1. orthorhombic Na3BAs2 (Ibam): DFT (r2SCAN) volume per atom 26 A^3/atom
2. cubic Pd3In (Pm-3m): DFT (PBE) volume per atom 16 A^3/atom
3. ThNiBe (Pnma): DFT (r2SCAN) volume per atom 17 A^3/atom
4. tetragonal KPb2Br5 (I4/mcm): r2SCAN+rVV10 volume per atom 31 A^3/atom
5. SrZnF4 (I41/a): DFT (r2SCAN) volume per atom 14 A^3/atom; vs lab value: volume = 14.42 Å³/atom (diffraction)
6. monoclinic HfW2O8 (C2): r2SCANh volume per atom 12 A^3/atom
7. trigonal TlC8F (P3): r2SCAN+rVV10 volume per atom 11 A^3/atom
8. RbK3Cl4 (Im-3m): r2SCAN+rVV10 volume per atom 27 A^3/atom
9. hexagonal PbSe (P63/mmc): r2SCAN+rVV10 volume per atom 29 A^3/atom; vs lab value: PbSe (Fm-3m): volume = 28.71 Å³/atom (diffraction)
10. orthorhombic CaEuPt2 (Cmcm): DFT (r2SCAN) volume per atom 24 A^3/atom
11. monoclinic NaLi2Fe3O6 (C2/m): DFT (r2SCAN) volume per atom 9 A^3/atom
12. monoclinic Gd(OH)2Cl (P21/m): DFT (r2SCAN) volume per atom 12 A^3/atom; vs lab value: volume = 12.16 Å³/atom (293 K, diffraction)
13. K4Nb3O8F2 (Cmmm), no spin: DFT (r2SCAN) volume per atom 14 A^3/atom
14. orthorhombic BaCe2EuO6 (Pmc21): DFT (r2SCAN) volume per atom 16 A^3/atom
15. microcline (KAlSi3O8): r2SCAN0 volume per atom 14 A^3/atom
16. tetragonal Fe2Ga9 (I4/mmm): DFT (PBE) volume per atom 17 A^3/atom
17. rhombohedral CoMnF6 (R-3): DFT (r2SCAN) volume per atom 11 A^3/atom
18. tetragonal Li2NbReAl2 (P4/nmm): DFT (r2SCAN) volume per atom 17 A^3/atom
19. rhombohedral CoCr3O6 (R-3): r2SCAN+U volume per atom 9 A^3/atom
20. rhombohedral MnHfTe3 (R-3): r2SCAN+rVV10 volume per atom 29 A^3/atom
21. tetragonal NaLi2AlF6 (I41/acd): PBE0 volume per atom 11 A^3/atom
22. hexagonal BaMg3Se4 (P63/mmc): DFT (PBE) volume per atom 24 A^3/atom
23. hexagonal Lu6FeTl2 (P-62m): DFT (r2SCAN) volume per atom 25 A^3/atom
24. CuGa2O4 (I41/amd): r2SCAN+rVV10 volume per atom 10 A^3/atom
25. monoclinic Ni2TaTe2S (P21/m): r2SCAN+rVV10 volume per atom 21 A^3/atom
26. rhombohedral TlGeTe3 (R-3): r2SCAN+rVV10 volume per atom 32 A^3/atom
27. tetragonal La3BiSe3 (P4/nmm): r2SCAN+rVV10 volume per atom 29 A^3/atom
28. Sr2MnOsO6 (P4/mnc): r2SCAN+rVV10 volume per atom 12 A^3/atom
29. CaLu2HfO6 (R3): DFT (r2SCAN) volume per atom 13 A^3/atom
30. monoclinic Mn5O5(OH)3Br2 (Pm): DFT (PBE) volume per atom 15 A^3/atom
31. trigonal AlGeTe (P-3m1): r2SCAN+rVV10 volume per atom 28 A^3/atom
32. rhombohedral K3Na3Tl2Br8 (R-3m): r2SCAN+rVV10 volume per atom 32 A^3/atom